Calculated properties

At the LAK level, Mg₃MnSn₂Br₁₈ (space group P1̄) shows a largest local spin magnetic moment μ_spin of 3.402 μB.

At the r2SCAN+D3(BJ)-ATM level, Sb substituting for S (site 1 of 7) in Mo2V2S7Se (space group P1) (1 in 14) shows a substitutional energy of 2.29 eV.

According to r²SCAN, Ga₃AsSb₂ (space group Pmm2) has an a-axis length of 4.233 angstrom, a unit cell dimension b of 12.70 angstrom and a c of 5.960 angstrom.

At the AM05 level, a neutral Al vacancy defect (VAl) (next to 3 As and 1 Sb) in GaAlAsSb (space group P3m1) (supercell size: 36 atoms, reference: pure elements) (remark: doubtful: it includes the strain energy of another functional's geometry) shows an energy of formation of 2.85 eV.

According to PBEsol+DMFT, the CoPt₃Ni₃ (010) surface (space group Imm2) (thickness t = 3.6 Å) has a highest long-lived on-site d-electron moment in the paramagnetic (PM) phase of 1.828 μB and a max. instantaneous d moment of 1.959 μB.

At the HSE level, TaNbW6 (space group Imm2) shows a computed E_gap of 0.00 eV.

At the LDA level, the (110) surface of Ag9Cu (space group P4/m) (9.0 Å film) shows an E_vac − E_F of 4.38 eV.

According to r²SCAN, a neutral Cr vacancy defect (VCr) in C40 CrSi₂ (space group P6₂22) (calculated in a cell of 27 atoms) has an average outward relaxation of the first-neighbor shell around the defect of -0.030 angstrom and a maximum change in position of a host atom of 0.074 angstrom.

At the GGA-PBEsol level, double perovskite CaHe₂ZrF₆ (remark: doubtful) shows a hole conductivity effective mass (directional harmonic mean) of 4.559 m₀.

According to vdW-DF-cx, hexagonal Ta₂N (space group P3̄1m) (remark: doubtful: it includes the strain energy of another functional's geometry) has an E_f of -1.19 eV per atom. Experiment gives it a formation enthalpy of -270.7 kJ/mol (298.15 K, combustion bomb calorimetry).

According to GGA-PBEsol, the Tl₂HgSiTe₄ (001) surface (space group I4̄2m) (thickness t = 17.5 Å) has a ⟨d_NN⟩ of 2.797 angstrom, a slab thickness d between the centres of the outermost atoms of 16.40 angstrom and a shortest interatomic distance d_min of 2.483 angstrom.

According to LC-ωPBE, HfTiGe₂O₈ (space group Imm2) has a computed largest energy gap near the Fermi level of 9.076 eV and a computed E_LUMO − E_HOMO of 9.076 eV.